DFT results

ordered Sc0.5Ga0.5N (space group P3m1), -3% biaxial strain parallel to (0001) / PET-OMat-S (machine-learned potential) / strain energy per atom 19.19 meV atom⁻¹ / half-trace of the in-plane stress tensor (compression negative) -8.222 GPa
Li3Au (space group Fm-3m), -1.5% [001] uniaxial strain / PET-OMAD-S (machine-learned potential) / strain energy per atom 0.077 meV atom⁻¹ / σ (uniaxial, tension positive) -0.129 GPa
ZrOs (space group Pm-3m) / rev-vdW-DF2 / density of states N(E) averaged over approximately E_F ± 0.2 eV 0.245 states/eV per atom
WMo2Pt (space group P4/mmm) / PET-OMat-S (machine-learned potential) / polycrystalline shear modulus in the Voigt-Reuss-Hill approximation 94.80 GPa / Young's modulus (Voigt–Reuss–Hill average) 253.3 GPa / elastic tensor component C11 321.7 GPa / elastic tensor component C12 233.1 GPa / elastic tensor component C13 224.7 GPa / elastic tensor component C33 309.4 GPa
hcp hafnium metal (space group P6_3/mmc) / DFT (PBE) / density of states N(E) averaged over approximately E_F ± 0.4 eV 0.863 states/eV per atom
AlB2-type yttrium diboride, -3.6% biaxial strain parallel to (0001) / r2SCAN meta-GGA / average volume per atom 11.5 Å³/atom; vs experimental value: unstrained YB2 (P6/mmm): volume 11.98 Å³/atom (diffraction)
YSe (space group Fm-3m), on the lattice of YS / DFT (PBE) (remark: without LO-TO splitting) / top zone-centre optical mode 253 cm⁻¹
GaSb (gallium(III) antimonide), -3% [001] uniaxial strain / PET-MAD-S 1.6 (machine-learned potential) / strain energy per atom 3.887 meV atom⁻¹ / σ (uniaxial, tension positive) -1.468 GPa
ZnHgSe2 (space group P3m1) / r2SCAN meta-GGA / enthalpy of formation -0.50 eV per atom
sinoite (disilicon dinitride oxide), under an applied pressure of 6 GPa / GW (G₀W₀@PBE) / calculated E_g^dir 7.600 eV
RbCaAs (space group P4/nmm) / PBEsol+SOC / calculated E_g^dir 1.450 eV
ordered Al0.5In0.5N (space group R-3m) / TPSS / calculated E_g^dir 2.136 eV; vs experimental value: Al0.5In0.5N (alloy, wurtzite, P63mc): optical gap 2.56 eV (film, sputtered on sapphire, degenerate n-type 10^20-10^21 cm-3, Burstein-Moss shifted)
RbBiS2 (space group R-3m) / DFT (PBE) / calculated band gap 1.32 eV; vs experimental value: band gap 1.36 eV (300 K, thermal gap)
SrCaZnN2 (space group Cmcm) / DFT (PBEsol) (remark: doubtful) / ⟨ε_∞⟩ 6.503 / static refractive index n(0) averaged over directions 2.550
HfZr2AlN4 (space group I-4m2) / SevenNet-l3i5 (machine-learned potential) / lowest zone-center optical phonon frequency (negative if imaginary) -85.91 cm⁻¹
PdAuSiSb (space group P3m1) / r2SCAN meta-GGA / enthalpy of formation -0.09 eV per atom